DFT results

| Formula | Space group | Case | Method | Remark | Result | observed |
|---|---|---|---|---|---|---|
| YSc4N5 | Immm | +3% biaxial strain in the (001) plane, other dimensions held | DFT (PBE) | doubtful: the gap is so narrow that the bands may be crossed or inverted | calculated min. direct gap 0.674 eV | - |
| Sn5Ge3 | #215 | (001) plane strained biaxially by -2.4% | LAK | - | density of states N(E) averaged over approximately EF ± 0.2 eV 0.012 states/eV per atom | - |
| Al2AsSb | #156 | - | PET-MAD-S 1.6 (machine-learned potential) | - | lowest ω_opt(Γ) (< 0 if imaginary) 63.15 1/cm | - |
| ZrSnO3 | #99 | - | HSE06@PBE | - | calculated min. direct gap 3.021 eV | - |
| ZnHg2S3 | #156 | - | Stillinger-Weber (force field) | - | V/N 23.2 Å3/atom | - |
| boron nitride (BN) | #187 | - | rev-vdW-DF2 | - | heat of formation 1.17 eV per atom | BN (hexagonal (graphite-like), P63/mmc): formation enthalpy -254 kJ/mol |
| Zn3MgO4 | #156 | (0001) plane strained biaxially by +1.2% | DFT (PBE) | doubtful | static dielectric constant ε0 9.4 | - |
| MoCaSr2O6 | #225 | under 1.5 GPa pressure | DFT (PBE) | - | V/N 14.2 Å3/atom | MoCaSr2O6 (P21/c) at ambient pressure: volume 13.79 Å³/atom (diffraction) |
| Ga3Ge | C2/m | - | DFT (PBEsol) | - | heat of formation 0.05 eV per atom | - |
| ReWO6 | #123 | under 3 GPa pressure | revTPSS | - | DOS at the Fermi level 0.163 states/eV per atom | - |
| WNbS4 | - | sheet, both in-plane lattice constants changed by +1.5% | DFT (PBE) | without LO-TO splitting | top zone-centre optical mode 380 1/cm | - |
| YZnPb | Imma | - | DFT (PBEsol) | - | V/N 23.1 Å3/atom | - |
| B2NP | #160 | - | PET-MAD-S 1.6 (machine-learned potential) | - | V/N 8.8 Å3/atom | - |
| TaAl2 | Fm-3m | - | revTPSS | - | density of states N(E) averaged over approximately EF ± 0.2 eV 1.042 states/eV per atom; ⟨vF⟩ 3.770 10⁵ m/s | - |
| Cd4TeSe3 | #215 | same cell size and shape as Hg4TeSe3 | DFT (PBEsol) | - | calculated min. direct gap 0.366 eV | - |
| VHfS4 | #119 | under 5 GPa pressure | DFT-LDA | - | magnetic moment per atom 0.00 μB/atom | - |